Calculated properties

tetragonal Zr₃Ti₂Ag [P4/mmm], (110) face, film thickness 4.3 Å | PBEsol | density of states within about 0.2 eV of the Fermi level 1.114 states/eV per atom
wurtzite InN [P63mc], W substituting for In, 1 in 18 | HSE06 | calculated widest gap near the Fermi level 0.661 eV | calculated gap between filled and empty levels 0.000 eV; vs measured: undoped InN (P63mc): band gap 0.68 eV (300 K, direct)
triclinic FeRh₂Se₄ [P-1] | MS-PBEl | density of states within about 0.4 eV of the Fermi level 0.384 states/eV per atom | largest spin moment on one atom 1.514 μB
Hf₂IrPd, (001)-oriented film, thickness: approx. 9 Å, indexing: ordered cell | LDA | work function 3.99 eV
trigonal Sn₃P₂Se₆ [P-3] | PBEsol | calculated band gap 0.00 eV
MnBiO₄, (110)-oriented film, thickness: approx. 8 Å, indexing: ordered cell, substitution: S for outermost O | r2SCAN | calculated band gap 0.00 eV
rock-salt MgSe [Fm-3m], Sn substituting for Se, 1 in 27 | r2SCAN (remark: doubtful) | substitution energy 5.16 eV
tetragonal Ti₂Ga₃ [P4/m], (110) face, film thickness 4.4 Å | HSE06 | work function 3.76 eV
rhombohedral Y₃In₃ZrTe₈ [R-3m], Hf_{Y}, 1 of 6 replaced | r2SCAN | calculated gap between filled and empty levels 0.000 eV
hexagonal AlTiSiN [P6₃mc] | r2SCAN | energy of formation -0.42 eV/atom
SrO2 [Immm] | r2SCAN | volume 15.2 Å³/atom; vs measured: SrO2 (I4/mmm): volume 13.76 Å³/atom (diffraction)
Pb3SnS4 [P21/m], (010) surface, 10.3 Å film | HSE06 | ionization energy 4.84 eV
orthorhombic calcium zirconium oxide (CaZrO₃) [Cmcm], (010) face, film thickness 10.3 Å | r2SCAN+D3(BJ) | electron affinity 1.00 eV
cubic NiPd₃Al₄Pb₄ [P-43m] | PBEsol | density of states within about 0.4 eV of the Fermi level 0.338 states/eV per atom | energy of mixing from NiAlPb and PdAlPb in the F-43m structure 0.349 meV/atom
monoclinic MnCoPt₂Ni₂ [P2/m], (001) face, film thickness 6.3 Å | BEEF-vdW (remark: doubtful: it includes the strain energy of another functional's geometry) | surface energy 1.28 J/m2
triclinic Ti₂PdS₆ [P-1] | PET-OMAD-S+D3(BJ) (machine-learned potential) (remark: without LO-TO splitting) | top optical phonon 438 cm-1